Simulation summary

r2SCAN+rVV10 predicts that Ag3PdBr8 (silver palladium bromide) in R-3m has a volume of 26.9 A^3/atom.
r2SCAN gives a disordered solid solution of (Nb0.75Bi0.25)2O5 in C2/c a volume of 12.4 A^3/atom.
r2SCAN+rVV10 predicts that SbAs3Te6 in P21/m has a volume of 31.3 A^3/atom.
r2SCAN+rVV10 gives K2NaH2IO6·4H2O in P-1 a volume of 10.0 A^3/atom. In the lab, it shows a volume of 10.39 Å³/atom (diffraction).
r2SCAN+rVV10 gives a disordered solid solution of MgZnSe (62.5% Mg) in P63mc a volume of 24.7 A^3/atom.
r2SCAN predicts that a disordered solid solution of Fe0.233Ta0.767B in Cmcm has a volume of 10.7 A^3/atom.
r2SCAN gives SrLa3Cr4O12 (strontium lanthanum chromium oxide) in Cm a volume of 11.5 A^3/atom.
r2SCAN+rVV10 predicts that 1T-PtS2 in P-3m1 has a volume of 18.7 A^3/atom. In the lab, it shows a volume of 18.26 Å³/atom (diffraction).
r2SCAN gives a disordered solid solution of AgIn0.25Bi0.75Se2 in R-3m a volume of 24.2 A^3/atom.
r2SCAN gives a disordered solid solution of AgCuZnSnS4 in I-42m a volume of 21.3 A^3/atom.
r2SCAN+rVV10 gives Pb2MgI6 (lead magnesium iodide) in C2/m a volume of 40.1 A^3/atom.
r2SCAN+rVV10 predicts that WSeS in P-3m1 has a volume of 19.4 A^3/atom.